First-principles data

[HSE06] Zn5S2Se2Te (R3m), +3% biaxial strain in the (10-10) plane: calculated smallest direct gap = 0.812 eV, strain energy = 14.41 meV per atom, mean biaxial stress (tension positive) = 3.257 GPa
[HSE06] Cd6Se4TeS (Cm): calculated smallest direct gap = 1.209 eV, hole effective mass m_h* harmonically averaged over directions = 0.304 m0
[DD-RSH-CAM] CdBeSSe (P3m1): calculated smallest direct gap = 3.239 eV
[DD-RSH-CAM] M'-type lutetium tantalate: calculated smallest direct gap = 7.299 eV
[B3PW91] MgCd2PbSSe3 (Pm): calculated smallest direct gap = 2.571 eV
[r2SCAN] CsMgCuSe2 (Cmme): calculated smallest direct gap = 2.418 eV
[HSE06+D3(BJ)] CdI2-type tin diselenide, uniaxially strained by +2.25% along [1-100], zero transverse strain: calculated smallest direct gap = 1.695 eV; vs experimental value: unstrained SnSe2 (P-3m1): smallest direct gap 1.62 eV (optical measurement)
[r2SCAN] Al6As5Sb (C222), at 2 gigapascals: calculated smallest direct gap = 1.526 eV
[HSE06] AlBP2 (R3m): calculated smallest direct gap = 2.401 eV
[DSH] ordered Sc0.5In0.25Al0.25N (Pm), uniaxial [010] strain of -2%: calculated smallest direct gap = 3.494 eV
[HSE06] AlSiTe3 (C2/m), +1% biaxial strain parallel to (001): calculated smallest direct gap = 1.806 eV
[HISS] orthorhombic magnesium silicon nitride (Pna2_1), +2.25% biaxial strain parallel to (100): calculated smallest direct gap = 6.583 eV; vs experimental value: MgSiN2 (Pna21): smallest direct gap 6.35 eV (film, optical transmittance)